DFT results

| crystal | space group | system | method | remark | result | experiment |
|---|---|---|---|---|---|---|
| AlB<sub>2</sub>GaN<sub>4</sub> | Amm2 | +1.6% equibiaxial strain in (001), other strain components zero | OFR2 | - | theoretical energy band gap 3.19 eV | - |
| magnesium cadmium zinc oxide (MgCdZn<sub>2</sub>O<sub>4</sub>) | Pmm2 | - | LDA | - | cell volume per atom 12.4 Å3/atom | - |
| indium gallium antimonide (In<sub>2</sub>GaSb<sub>3</sub>) | P3m1 | - | MACE-MPA-0 (machine-learned potential) | - | cell volume per atom 34.0 Å3/atom | - |
| HfPdAgAl | F-43m | - | PBEsol | - | lowest zone-center optical phonon frequency (negative if imaginary) 99.90 cm-1; e-ph coupling constant 0.615; electron mean free path at 300 K 4.077 nm | - |
| Lu2S2Te | Immm | - | r2SCAN0 | - | theoretical lowest direct band-gap energy E<sub>dir</sub> 3.876 eV | - |
| BiBr<sub>4</sub>HgSnTl | Cm | - | r2SCAN | - | lowest zone-center optical phonon frequency (negative if imaginary) -66.96 cm-1 | - |
| Hf<sub>2</sub>V<sub>3</sub>Ag intermetallic | R-3m | - | PBEsol | - | electronic density of states near the Fermi level (within about 0.2 eV) 1.081 states/eV per atom; polycrystalline shear modulus in the Voigt-Reuss-Hill approximation 72.89 GPa; polycrystalline Young's modulus (Hill) 190.1 GPa; second-order elastic constant C<sub>11</sub> 246.8 GPa; second-order elastic constant C<sub>12</sub> 124.3 GPa; second-order elastic constant C<sub>13</sub> 105.0 GPa | - |
| powellite (CaMoO<sub>4</sub>) | - | - | r2SCAN+rVV10 | - | theoretical energy band gap 3.75 eV | band gap = 3.79 eV (tetragonal scheelite, powder, UV-vis diffuse reflectance) |
| rhombohedral Bi<sub>2</sub>Te<sub>3</sub> | R-3m | - | vdW-DF-C09 | - | lowest zone-center optical phonon frequency (negative if imaginary) 48.15 cm-1 | - |
| palladium nickel aluminum phosphide (PdNi<sub>4</sub>AlP) | P4/mmm | - | SevenNet-0 (machine-learned potential) | - | enthalpy of formation -0.57 eV/atom | - |
| LaNbO<sub>6</sub>PbZn | R3 | - | PBEsol | - | enthalpy of formation -2.39 eV/atom | - |
| Se<sub>5</sub>Sn<sub>3</sub>Te | R3 | - | LDA | - | bulk modulus B 36 GPa | - |
| lithium zinc hydride (LiZnH<sub>3</sub>) | R-3c | - | r2SCAN | - | enthalpy of formation -0.12 eV/atom | - |
| B2 CsH | - | - | TASK | - | theoretical energy band gap 4.64 eV | CsH (Fm-3m): band gap = 4.4 eV (at zero pressure) |
| Hf<sub>3</sub>Mo intermetallic | Immm | lattice fixed to that of Ti<sub>3</sub>Mo | HSE06 | - | electronic density of states near the Fermi level (within about 0.2 eV) 0.706 states/eV per atom; average Fermi velocity 4.905 10⁵ m/s | - |
| beryllium zinc selenide (BeZnSe<sub>2</sub>) | R3m | +1% uniaxial deformation along [0001] | GLLB-SC | - | theoretical lowest direct band-gap energy E<sub>dir</sub> 3.520 eV | - |
| barium calcium sulfide (BaCa<sub>3</sub>S<sub>4</sub>) | P4/mmm | - | CAM-B3LYP+SOC | - | bulk modulus B 54 GPa | - |
| AuBa<sub>2</sub>BrO<sub>2</sub> | R-3m | - | MACE-MPA-0 (machine-learned potential) | without LO-TO splitting | top zone-centre optical mode 505 cm-1 | - |
| Al<sub>3</sub>BP<sub>4</sub> | Amm2 | - | r2SCAN | - | theoretical energy band gap 1.27 eV | - |
| Al2 Ga1 In1 P4 | Cm, No. 8 | (001)-plane biaxial strain: -4.5% | LDA | - | theoretical energy band gap 0.86 eV | - |
| AlGaO<sub>2</sub>S<sub>2</sub>Zn | C2 | -1% biaxial strain parallel to (001) | MACE-MPA-0 (machine-learned potential) | - | cell volume per atom 16.5 Å3/atom | - |
| lutetium cobalt oxide (Lu<sub>6</sub>CoO<sub>12</sub>) | R-3 | - | r2SCAN | - | lowest zone-center optical phonon frequency (negative if imaginary) 73.52 cm-1 | - |
| CsGaHP | P3m1 | - | M06 | - | theoretical lowest direct band-gap energy E<sub>dir</sub> 2.792 eV | - |
| Zn3SnTe4 | I-42m | - | AM05 | - | enthalpy of formation -0.24 eV/atom | - |
| NaLuS2 | R-3m | - | PBEsol | - | enthalpy of formation -1.85 eV/atom | - |
| zirconium platinum selenide (Zr<sub>3</sub>PtSe<sub>8</sub>) | P-3m1 | - | rVV10 | - | lowest zone-center optical phonon frequency (negative if imaginary) 17.85 cm-1 | - |
| BHg<sub>2</sub>LiSe<sub>4</sub> | I-4 | -1.5% biaxial strain parallel to (001) | PBEsol | - | theoretical energy band gap 0.86 eV | - |
| MgSeTe<sub>2</sub>Zn<sub>2</sub> | Imm2 | applied [100]–[010] shear of +6.75% | r2SCAN+D3(BJ)-ATM+SOC | - | strain energy 5.147 meV/atom; shearing stress 0.887 GPa | - |
| zirconium titanium boride (ZrTi<sub>2</sub>B<sub>2</sub>) | I4/mmm | - | r2SCAN | - | ρλ figure of merit for c-axis transport 7.950 10⁻¹⁶ Ω m² | - |
| Mn<sub>4</sub>Co<sub>3</sub>Ni intermetallic | P4/mmm | - | MEAM (force field) | without LO-TO splitting | top zone-centre optical mode 283 cm-1 | - |
| gallium selenide (Ga<sub>2</sub>Se<sub>3</sub>) | R-3c | - | r2SCAN | - | ρ<sub>calc</sub> 5.803 g/cc; mean nearest-neighbour distance 2.532 Å; a 6.505 Å; c-axis lattice parameter 17.64 Å; average of the 4 shortest interatomic distances from the Se site 2.609 Å | - |
| Ta3Ir2NiZnAl2 | Amm2 | - | r2SCAN | doubtful | electron-phonon resistivity at 300 K 161.5 μΩ·cm | - |